Calculated properties

HfTaNb (I4mm, #107) by PBEsol => ΔHf 0.06 eV/atom
YNbN2 (P6_3/mmc, #194), under biaxial strain of +1.5% in the (0001) plane by r²SCAN => E(ε) − E(0) 8.734 meV atom⁻¹, avg. in-plane stress (+ = tension) 7.545 GPa
NbGa3 (I4/mmm, #139), under uniaxial strain of +0.8% in the [001] direction by HSE06 => atomic volume 15.8 Å³/atom [lab value: unstrained NbGa3 (I4/mmm): volume = 15.69 Å³/atom (diffraction)]
Ba2AgAs (Fm-3m, #225) by HSE06 => calculated band-gap energy 0.51 eV
BeAu2SiS4 (I-4, #82) by r²SCAN => calculated band-gap energy 1.56 eV
Ge2P2Te5 (P-3m1, #164), in the Ge2As2Te5 lattice by r²SCAN => calculated band-gap energy 0.24 eV
magnesium orthotitanate (P-3m1, #164) by r2SCAN+D3(BJ)-ATM => average high-frequency dielectric constant 3.286, isotropically averaged refractive index n(λ → ∞) 1.813, birefringence (ne − no) 0.064 [lab value: Mg2TiO4 (cubic, Fd-3m): refractive index = 1.959 (at 589 nm)]
ordered Cd0.2Hg0.4Zn0.4O (R3m, #160) by r²SCAN (remark: without LO-TO splitting) => highest optical phonon frequency at Γ 580 1/cm
ordered Cd0.6Hg0.4S0.6Se0.4 (R3m, #160) by PBEsol => atomic volume 26.4 Å³/atom
Sc2Pd4ZnGa (P4/mmm, #123) by HSE06 (remark: doubtful: it includes the strain energy of another functional's geometry) => ΔHf -0.99 eV/atom
ordered BaTe0.5SeS0.5 (P1, #1) by r²SCAN => atomic volume 34.6 Å³/atom
In2ZrBr6 (P-3m1) by DD-RSH-CAM => calculated band-gap energy 3.52 eV
PdSnIn2 (Cmmm, #65) by HSE06 => ΔHf -0.19 eV/atom
CaPdN (P4/mmm, #123) by r2SCAN-L => ΔHf -0.64 eV/atom
ZnYPd2 (P4/mmm, #123) by PBEsol => average DOS within approximately ±0.2 eV of the Fermi level 0.411 states/eV per atom, Fermi-surface average of vF 5.938 10⁵ m/s, isotropic shear modulus μ (Hill approximation) 31.29 GPa, E_VRH 86.35 GPa, elastic stiffness constant C11 136.2 GPa, elastic stiffness constant C12 102.2 GPa
In3SiCN3 (Pm), on the lattice of Ga3SiCN3 by HSE06+BSE => BSE refractive index at 589 nm 2.534
Ge2Sn4Se5Te (P3m1) by PBEsol => lowest Γ-point phonon frequency excluding acoustic modes (imaginary reported as negative) 31.30 1/cm
Ca4Cl3FAt4 (I-42m, #121) by rev-vdW-DF2 => ΔHf -2.20 eV/atom
Y2ScAg3 (P4/mmm, #123) by PBEsol => in-plane ρλ product 11.69 10⁻¹⁶ Ω m², c-axis resistivity–mean free path product 14.40 10⁻¹⁶ Ω m², isotropic Poisson ratio (VRH) 0.323, polycrystalline longitudinal sound velocity 4.213 km/s, transverse acoustic velocity vT in polycrystalline form 2.156 km/s, Debye temperature from elastic constants 257.7 K
ordered YSc0.5In0.5N2 (Cmmm, #65), biaxially strained by +2.4% in the (001) plane, cell otherwise fixed by r²SCAN => calculated lowest direct bandgap 1.157 eV
Ti2AlN (P6_3/mmc, #194), ε = +2% along [1-100], all other strain components zero by r²SCAN => average DOS within approximately ±0.2 eV of the Fermi level 0.461 states/eV per atom, E(ε) − E(0) 5.272 meV atom⁻¹, σ_uniaxial (tensile > 0) 6.359 GPa
CsGaS2 (R-3m, #166) by LDA => atomic volume 22.6 Å³/atom [lab value: CsGaS2 (C2/c): volume = 30.83 Å³/atom (diffraction)]
Sn2AlNbO6 (Pmm2, #25) by SCAN+rVV10 => calculated band-gap energy 1.40 eV
indium(III) sulfide (Imm2, #44), under uniaxial strain of +2% in the [100] direction by r²SCAN => E(ε) − E(0) 1.984 meV atom⁻¹, σ_uniaxial (tensile > 0) 1.205 GPa
B19 MoRh, applied [100]–[001] shear of +3% by PBEsol => average DOS within approximately ±0.2 eV of the Fermi level 0.754 states/eV per atom, Fermi-surface average of vF 5.057 10⁵ m/s, E(ε) − E(0) 5.342 meV atom⁻¹, shear component of the stress tensor 4.026 GPa
Sr3AsBi (Pmmn, #59) by PBEsol => transverse acoustic velocity vT in polycrystalline form 1.980 km/s, Debye temperature from elastic constants 199.7 K
Cu2CdGeSe3Te (Cm, #8) by PBEsol (remark: without LO-TO splitting) => highest optical phonon frequency at Γ 251 1/cm
WMoPt2 (I4/mmm) by r2SCAN+SOC => average DOS within approximately ±0.2 eV of the Fermi level 0.698 states/eV per atom, Fermi-surface average of vF 3.766 10⁵ m/s
La2Pd2SiAs (P-6m2, #187) by PET-OMAD-S (machine-learned potential) => lowest Γ-point phonon frequency excluding acoustic modes (imaginary reported as negative) -37.11 1/cm
Ba2Er2O5 (C2/m, #12) by r2SCANh => calculated band-gap energy 4.17 eV
YAuC2 (Amm2, #38) by HISS => average DOS within approximately ±0.2 eV of the Fermi level 0.162 states/eV per atom, Fermi-surface average of vF 6.700 10⁵ m/s
K2CaCdSb2 (P-4m2, #115) by r²SCAN (remark: doubtful) => hole effective mass mh* harmonically averaged over directions 0.393 m0